According to G0W0 from r2SCAN with spin-orbit coupling, Mn2ZnAs2 (space group P-3m1, No. 164) (geometry optimized with r2SCAN) has a calculated energy gap of 0.8 eV.
Experimentally, CeRu2Si2 (I4/mmm) has a volume of 17.15 Å³/atom (diffraction). At the r2SCAN meta-GGA level, CeRu2Si2 (space group I4/mmm, No. 139) shows a volume of 17 Å³ per atom.
According to revPBE, orthorhombic SmAlO3 has an elastic stiffness constant C33 of 346 GPa, an elastic stiffness constant C44 of 128 GPa and an elastic stiffness constant C66 of 139 GPa.
Experiment gives Fe3Al (Fm-3m) a saturation moment per atom of 1.3 μB. According to BEEF-vdW, D03 Fe3Al has a magnetic moment of 1.6 μ_B/atom.
According to rVV10, C15 ScAl2 (space group Fd-3m, No. 227) has a volume of 18 Å³ per atom.
Experiment gives HoRh (Pm-3m) a formation enthalpy of -174 kJ/mol (298 K, high temperature calorimetry). According to optB88-vdW, CsCl-type HoRh has a formation energy per atom of -1.0 eV atom⁻¹.
According to revTPSS, RuIn3 (space group P42/mnm, No. 136) has a volume of 22 Å³ per atom.
At the BEEF-vdW level, hexagonal Fe2P shows an elastic stiffness constant C33 of 305 GPa, an elastic stiffness constant C44 of 108 GPa and an elastic stiffness constant C66 of 101 GPa.
As measured, CrP4 (C2/c) has a = 5.192, b = 10.761, c = 5.77 Å (powder X-ray diffraction, on the paper's own axes). At the PBE+D3 level, CrP4 (space group C2/c, No. 15) shows a cell length a of 5.144 angstrom, a length of lattice vector b of 10.631 angstrom, a length of lattice vector c of 5.613 angstrom and an interaxial angle β of 110.13 degrees.
Experiment gives CuGaS2 (I-42d) a refractive index of 2.67 (chalcopyrite) and a size of the birefringence of 0.0057 (ne < no). At the r2SCAN+D3 level, chalcopyrite CuGaS2 (remark: of the electrons alone, at long wavelengths) shows an index of refraction (n) of 2.72 and a birefringence magnitude of 0.00901.
At the rVV10 level, GdAgGe (space group P-62m) shows a spin magnetic moment μ_S on the gadolinium atom of 6.95 μ_B.
As measured, SnS2 (P-3m1) has a band gap of 2.2 eV (2H, indirect). According to HISS, 2H-SnS2 (space group P-3m1, No. 164) (geometry from r2SCAN plus rVV10 nonlocal correlation) has a calculated energy gap of 2.7 eV.
As measured, CaZn2N2 (P-3m1) has a band gap of 1.8 eV (trigonal P-3m1, powder, 300 K, diffuse reflectance). At the OFR2 level, CaZn2N2 (space group P-3m1) shows a calculated minimum direct band gap of 0.79 eV.
According to HSE06+D3, Aurivillius-phase SrBi2Nb2O9 (space group Cmc21, No. 36) has an ω_max(Γ) with LO-TO splitting of 928 1/cm.
As measured, MnTiO3 (R-3) has an ordered moment of 4.55 μB (I, for Mn, neutron diffraction). At the revPBE level, pyrophanite (MnTiO3) (space group R-3, No. 148) shows a spin magnetic moment μ_S on the manganese atom of 3.98 μ_B.
At the BLYP level, L12 ZrRh3 (space group Pm-3m, No. 221) shows a modulus of elasticity in shear (isotropic) of 92.8 GPa, an isotropic Young's modulus of 239 GPa, an isotropic transverse contraction ratio of 0.286, an elastic stiffness constant C11 of 277 GPa, an elastic stiffness constant C12 of 140 GPa and an elastic stiffness constant C13 of 140 GPa.